Calculations on Pt₂Si (diplatinum silicide) [P6̄2m, hexagonal] with LDA (remark: doubtful: it includes the strain energy of another functional's geometry) yield a ΔEf of -0.66 eV/atom. In the lab, Pt2Si (I4/mmm) shows a formation enthalpy of -213 kJ/mol (298 K).
With PBE, we obtain for a neutral Al vacancy in GaAlO3 [R-3] (40-atom cell) a total spin moment ms of the cell of 3 μB and a largest single-site spin moment (m_max) of 0.249 μB.
With PBE, we obtain for Pb₃SSe₂(001) [Immm, orthorhombic] (13.0 Å thick) a mean nearest-neighbour distance of 2.868 angstrom, a z_max − z_min of the slab's atomic positions of 10.89 angstrom and a shortest interatomic contact of 2.786 angstrom.
Calculations on theta-alumina(001) (10.9 Å thick) with PBEsol yield an E_surf of 1.68 J m⁻². Measurements on Al2O3 (phase not stated) find a mean surface energy of 0.905 J/m² (face).
With PBEsol, we obtain for a (001)-oriented surface of Ge (germanium) [P4₃2₁2, tetragonal] (7.0 Å thick hydrogen-passivated film) a distance between the slab's top and bottom atomic planes, not counting H of 5.522 angstrom and a smallest separation between two non-hydrogen atoms of 2.420 angstrom.
Calculations on CsTaTe₃(101̄0) [P6₃/mmc, hexagonal] (13.8 Å thick) with r2SCAN (remark: doubtful: it includes the strain energy of another functional's geometry) yield an E_surf of 0.10 J m⁻².
With PBEsol+D3, we obtain for HgZn₅Te₆ [Cm, monoclinic] (remark: doubtful: it includes the strain energy of another functional's geometry) a ΔEf of -0.16 eV/atom.
Calculations on the (010) surface of SnSiO4 [Cmmm] (6.4 Å film) with PBE yield an electron affinity (EA) of 5.72 eV.
With r2SCAN, we obtain for NbSi3C4 [R3m] a volume per atom of 11.3 Å3/atom.
Calculations on the (001) surface of diamond cubic Si [Fd-3m] (6.8 Å film, hydrogen-capped) with LDA yield a calculated Eg of 1.52 eV. In experiments on bulk Si (crystalline, Fd-3m), the band gap is 1.1 eV.
Calculations on FeSi-type PtGa(110) (10.4 Å thick) with PBEsol yield a WF of 4.76 eV.
Calculations on HgSnN₂(112̄0) [P3m1, trigonal] (7.1 Å thick) with PBEsol yield a calculated Eg of 0.18 eV.
With r2SCAN, we obtain for a neutral Y-on-Sc antisite (site 2 of 3) in YSc5N6 [P2/m] (24-atom cell) an average displacement of first-nearest-neighbor atoms away from the defect site of 0.058 angstrom and a maximum atomic displacement in the host lattice of 0.060 angstrom.
With PBE+D3(BJ), we obtain for S-site Cl (site 2 of 4) in ZrPtS₄ [P3m1, trigonal] (x_Cl = 6.25%) a calculated largest spacing between adjacent energy levels near the Fermi level of 0.370 eV and a calculated energy of the lowest unoccupied state relative to the highest occupied state of 0.000 eV.
With PBEsol, we obtain for a neutral vacant O site (4-fold site) in InAl₃O₆ [R3, rhombohedral] (pure-element reservoirs, 40-atom supercell) (remark: doubtful: it includes the strain energy of another functional's geometry) a formation enthalpy of 4.83 eV.
Calculations on a sheet of In₂GaSe₃ [P1, triclinic] (2L) with HSE06@PBE yield an electron affinity (EA) of 4.09 eV.
Calculations on WC-type vanadium nitride(112̄0) [P6̄m2, hexagonal] (4.1 Å thick) with PBEsol yield a WF of 4.06 eV. In experiments on VN (Fm-3m), the work function is 2.75 eV (thermionic emission).
Calculations on rhombohedral perovskite lanthanum aluminate(112̄0) (5.4 Å thick) with PBE yield a mean nearest-neighbour distance of 1.957 angstrom, a z_max − z_min of the slab's atomic positions of 4.637 angstrom and a shortest interatomic contact of 1.822 angstrom.
Calculations on a sheet of InTe [P63/mmc] (3 layers) with LDA yield a calculated minimum direct energy gap of 0.693 eV. Experimentally, InTe (P63/mmc) has a band gap of 2.1 eV (film, 1 layer, scanning tunnelling spectroscopy).
With LDA, we obtain for the (0001) surface of In [P63/mmc] (13.6 Å film) a WF of 4.15 eV. Experiment gives In (I4/mmm) a work function of 4.09 eV (polycrystal, photoelectric effect).
Calculations on Al₂Ga₂PSb₃ [Amm2, orthorhombic] with r2SCAN (remark: doubtful) yield an effective mass of electrons of 0.15 m0.
With HSE06@PBE, we obtain for a neutral O interstitial in HfZr₃O₈ [I4̄2m, tetragonal] (24-atom supercell) a calculated largest spacing between adjacent energy levels near the Fermi level of 6.058 eV and a calculated energy of the lowest unoccupied state relative to the highest occupied state of 6.058 eV.
Calculations on pyrite-type ZnSe2 [Pa-3] with PET-OMat-S (machine-learned potential) yield a ΔEf of -0.33 eV/atom.
Calculations on a (111)-oriented surface of Ni₃Si (trinickel silicide) [Pm3̄m, cubic] (6.1 Å thick) with PBEsol yield an electronic density of states near the Fermi level (within about 0.2 eV) of 1.036 states/eV per atom.